Simulation summary

Crystal & Space group & System & experiment & Method & Remark & Result \\
\hline
alpha′-Ag3In & Pm-3m & +1% uniaxial strain along [111] & unstrained Ag3In (Pm-3m): a = 4.144 Å (diffraction) & r2SCAN meta-GGA & doubtful: the k-mesh, or the interpolation on it, may be too coarse & lattice constant a 4.191 Å; density 9.895 g/cm³; mean distance to the nearest neighbour 2.949 Å; shortest distance from Ag to its first shell of neighbours 2.949 Å; longest distance from Ag to its first shell of neighbours 2.977 Å; mean transverse strain -0.427 % \\
monoclinic Cu₂ZnSnSeTe₃ & Cm & - & - & DFT (PBEsol) & - & density of states within about 0.2 eV of the Fermi level 0.092 states/eV per atom; shear modulus (Hill average) 22.65 GPa; Young's modulus (Hill average) 59.92 GPa; Poisson's ratio (Hill average) 0.323; longitudinal speed of sound in a polycrystal 3.785 km/s; transverse speed of sound in a polycrystal 1.937 km/s \\
HfZrSi & P4/nmm & on the lattice of HfTiSi & - & HSE06 hybrid DFT & - & lowest optical phonon at the zone centre (negative if imaginary) 110.4 cm⁻¹ \\
Cu3Au-type TiIr₃ & - & - & - & r2SCAN meta-GGA & - & lowest optical phonon at the zone centre (negative if imaginary) 129.7 cm⁻¹ \\
ZnHOF & Pmn21 & - & ZnHOF (Pnma): volume = 9.38 Å³/atom (diffraction) & SevenNet-0 (machine-learned potential) & - & volume 9 Å³ per atom \\
Y3LiCu2 & P4/mmm & - & - & HSE06 hybrid DFT & - & elastic constant C33 58.51 GPa; elastic constant C44 30.25 GPa; Poisson's ratio (Hill average) 0.258; longitudinal speed of sound in a polycrystal 4.144 km/s; transverse speed of sound in a polycrystal 2.368 km/s; elastic Debye temperature 276.6 K \\
trigonal Ga₄P₂AsSb & P3m1 & - & - & r2SCAN meta-GGA & doubtful & lattice thermal conductivity along the c axis at 300 K 18.55 W/(m K) \\
tetragonal CaHfNi₂ & P4/mmm & - & - & r2SCAN meta-GGA & - & resistivity from phonons at 300 K (in the basal plane) 11.64 μΩ cm; resistivity from phonons at 300 K (along c) 20.72 μΩ cm; electron-phonon coupling constant λ 0.251; electrons' mean free path at 300 K 9.441 nm \\